Compound; Space group; Case; Theory; Remark; Result; lab value
half-Heusler HfPtSn; -; -; B3LYP; -; computed band gap 1.7 eV; -
tetragonal BiOI; P4/nmm; -; HSEsol; -; computed least direct gap 2.66 eV; smallest direct gap = 1.94 eV (298 K, optical absorption)
cubic sodium tungstate; -; -; rVV10; -; formation energy -2.3 eV/atom; formation enthalpy = -369 kcal/mol, or -2.29 eV/atom (298 K)
lanthanum copper oxyselenide; P4/nmm, tetragonal; -; vdW-DF2; -; formation energy -2.2 eV/atom; -
monazite samarium phosphate; -; -; r2SCANh; -; formation energy -3.3 eV/atom; formation enthalpy = -1966 kJ/mol (monazite, powder, 298.15 K, high temperature drop solution calorimetry)
spinel zinc cobaltite; -; -; r2SCANh; the highest of several; LO phonon at Γ 739 cm⁻¹; -
Cu₂Y; Imma, orthorhombic; -; PBE+D3; -; volume 17 Å³/atom; volume = 18.07 Å³/atom (diffraction)
LiNiPO4; Pnma; -; r2SCAN+U; -; formation energy -2.3 eV/atom; -
1T-SnSe2; P-3m1; -; HSE06+D3; -; computed least direct gap 1.83 eV; smallest direct gap = 1.62 eV (optical measurement)
gadolinium hexaboride; Pm-3m, cubic; -; HSE06+D3; -; spin moment of Gd 7.05 μB; ordered moment = 6.9 μB (for Gd, neutron diffraction)
half-Heusler hafnium nickel tin; F-43m, cubic; -; HSEsol; -; volume 18 Å³/atom; volume = 18.77 Å³/atom (diffraction)
monoclinic gallium telluride; C2/m, monoclinic; -; revPBE; it relaxed far from the starting structure; electronic permittivity 5.74; electronic permittivity = 6.2
rock-salt cobalt(II) oxide; -; -; r2SCAN+rVV10; -; lattice constant a 4.216 Å; a = 4.28 Å (rock salt)
barium azide; P2₁/m, monoclinic; -; HSEsol; -; computed band gap 5.1 eV; -
cubic RbBH4; F-43m; -; PBE0; -; bulk modulus 13 GPa; RbBH4 (Fm-3m): bulk modulus = 14.5 GPa
europium(III) tungstate; C2/c, monoclinic; -; HSE06; -; formation energy -2.5 eV/atom; -
alpha-aluminum hydride; -; -; SCAN; -; volume 8 Å³/atom; AlH3 (Pnnm): volume = 9.52 Å³/atom (293 K, diffraction)
CInTi₂; P6₃/mmc, hexagonal; -; PBEsol; -; "isotropic shear modulus 105 GPa; isotropic Young's modulus 252 GPa; isotropic Poisson's ratio 0.199; elastic constant C11 305 GPa; elastic constant C12 73.1 GPa; elastic constant C13 60.6 GPa"; -
tetragonal tungsten disilicide; -; -; rev-vdW-DF2; -; bulk modulus 220 GPa; bulk modulus = 222 GPa
chalcopyrite AgAlS2; I-42d; on the r2SCAN structure; r2SCANh; -; computed band gap 3.2 eV; band gap = 3.19 eV (the energy of the direct band-edge exciton, at 300 K, by thermoreflectance spectroscopy, on a single crystal)
C15 HfV2; Fd-3m; -; vdW-DF3-opt2; -; "elastic constant C33 161 GPa; elastic constant C44 2.8 GPa; elastic constant C66 2.8 GPa"; C44 = 17 GPa (200 K, sound velocity)
alpha-cadmium sulfate; Pmn2₁, orthorhombic; -; rev-vdW-DF2; -; formation energy -1.4 eV/atom; formation enthalpy = -933.2 kJ/mol (powder, standard thermochemical table)
Cs2Sb; Pnma; -; r2SCAN; -; formation energy -0.6 eV/atom; -
barium manganese fluoride; Cmc2₁, orthorhombic; -; r2SCAN+rVV10; in its own antiferromagnetic order; net magnetic moment 0.0 μB/atom; -
Nb2CAs MAX phase; P63/mmc; -; r2SCAN-L; -; formation energy -0.7 eV/atom; -
cubic zirconia; Fm-3m, cubic; -; r2SCAN0; -; computed least direct gap 6.55 eV; ZrO2 (monoclinic, P21/c): smallest direct gap = 5.3 eV (electron energy loss spectroscopy)
Li2Mo2O5(SeO3)2; Pmn21; -; BLYP; -; computed band gap 2.3 eV; -
columbite cobalt niobate; -; -; PBE+U; -; net magnetic moment 0.3 μB/atom; -
Heusler Fe₂SnV; -; -; PBE+D3; -; lattice constant a 5.946 Å; a = 5.959 Å (diffraction)
BiTeI; P3m1; -; HSE06; -; highest phonon at Γ with LO-TO splitting 156 cm⁻¹; -
delafossite CoPdO2; R-3m; -; optB86b-vdW; -; formation energy -1.0 eV/atom; -
orthorhombic barium iodide; Pnma, orthorhombic; -; HSE06+D3; -; computed least direct gap 4.10 eV; -